Computed values

## Ag4PtPdY6 (space group I4/mmm)
AM05 results
remark: doubtful: it includes the strain energy of another functional's geometry
formation energy: -0.5 eV per atom

## AuNa3O (space group Pm-3m), +1% biaxial strain parallel to (001)
WC results
theoretical direct band gap: 0.975 eV

## magnesiocoulsonite (V2MgO4), uniaxial strain ∥ [001]: +1.6%
DFT (LDA) results
remark: not the ground state
net magnetization: 0.5 Bohr magnetons per atom

## Y2CSe (space group P63/mmc)
DFT-HSE06 results
theoretical band-gap energy: 0.5 eV

## Rh3PtSr2 (space group R-3m)
WC results
theoretical band-gap energy: 0.0 eV

## Nb2TiNi (space group P4mm)
DFT-PBEsol results
remark: doubtful: the cell is unstable against strain in DFT
elastic constant C11: 235.8 GPa
elastic constant C12: 115.0 GPa
elastic constant C13: 164.6 GPa
elastic constant C33: 232.3 GPa
elastic constant C44: 40.11 GPa

## InNaRb2F6 (space group I4/m)
DFT-PBEsol results
m_e*: 0.56 m₀

## GaZnBa (space group P-6m2)
HISS results
elastic constant C13: 20.75 GPa
elastic constant C33: 53.52 GPa
elastic constant C44: 14.89 GPa
Poisson's ratio from the Hill-averaged bulk and shear moduli: 0.345
isotropic aggregate V_P: 3.108 km s⁻¹
transverse wave speed c_T in a polycrystalline solid: 1.514 km s⁻¹

## MnTi3Hf2 (space group R-3m)
SCAN results
formation energy: 0.0 eV per atom

## La2Ca2O2S3 (space group C2/m)
DFT-r2SCAN results
formation energy: -2.9 eV per atom

## CrTi2 (space group Cmcm)
DFT-HSE06 results
remark: doubtful: the cell is unstable against strain in DFT
G_VRH: 41.40 GPa
Young's modulus E in the Hill approximation: 113.3 GPa
Poisson's ratio from the Hill-averaged bulk and shear moduli: 0.368
isotropic aggregate V_P: 6.043 km s⁻¹
transverse wave speed c_T in a polycrystalline solid: 2.762 km s⁻¹
Debye characteristic temperature from elastic data: 375.3 K

## TaV2Ru3Co3Pt3 (space group P-1)
PET-OMat-S (machine-learned potential) results
formation energy: -0.3 eV per atom

## Pd2VNb (space group P4/mmm)
MACE-MPA-0 (machine-learned potential) results
wavenumber of the lowest-lying optical phonon at the Brillouin zone centre (negative if imaginary): 118.7 1/cm

## Pt3AlTa (space group Cmcm)
DFT (LDA) results
theoretical band-gap energy: 0.0 eV

## InLaSe2 (space group R3m)
DFT-PBEsol results
elastic constant C13: 28.07 GPa
elastic constant C33: 44.99 GPa
elastic constant C44: 16.10 GPa
Poisson's ratio from the Hill-averaged bulk and shear moduli: 0.327
isotropic aggregate V_P: 3.139 km s⁻¹
transverse wave speed c_T in a polycrystalline solid: 1.591 km s⁻¹

## MoSrF6 (space group I4/m)
DFT-r2SCAN results
cell volume per atom: 21 Å³ per atom

## Cs2SrMg2S4 (space group C2/m), -0.8% biaxial strain in the (001) plane
DFT-HSE06 results
cell volume per atom: 30 Å³ per atom

## ZrHfLa2O7 (space group Cm), at p = 15 GPa
DFT-PBEsol results
wavenumber of the lowest-lying optical phonon at the Brillouin zone centre (negative if imaginary): 105.6 1/cm
orientationally averaged electronic relative permittivity ε_r,∞: 5.355
zero-frequency electronic refractive index (directional average): 2.314

## rhombohedral BaBiO3 (space group R-3), +2.25% biaxial strain in the (11-20) plane, other dimensions held
PET-MAD-S 1.6 (machine-learned potential) results
remark: doubtful: the cells may differ in a second way, such as a distortion that only some of them made, so their differences needn't come from the stated change
energy relative to the unstrained structure: 12.36 meV atom⁻¹

## CGe2Si5 (space group I-42m), +2.25% shear strain between [110] and [001]
GFN1-xTB (tight binding) results
theoretical band-gap energy: 0.4 eV

## Ge3C (space group P-3m1)
GFN1-xTB (tight binding) results
elastic constant C11: 78.69 GPa
elastic constant C12: 42.39 GPa
elastic constant C13: 30.24 GPa
elastic constant C33: 162.5 GPa
elastic constant C44: 16.72 GPa

## NiSi2 (space group Fm-3m), +2.25% biaxial strain in the (110) plane
DFT-HSE06 results
cell volume per atom: 13 Å³ per atom
experiment: unstrained NiSi2 (Fm-3m): volume 13.17 Å³/atom (diffraction)

## Al2ZrSr2BaO9 (space group P-3m1), -0.5% biaxial strain parallel to (0001)
HSE12+SOC results
density of states within about 0.4 eV of the Fermi energy: 0.359 states/eV per atom
energy relative to the unstrained structure: 0.653 meV atom⁻¹
mean in-plane normal stress in the tension-positive convention: -1.682 GPa

## Au4BC (space group P4/mmm)
DFT-HSE06 results
theoretical band-gap energy: 0.0 eV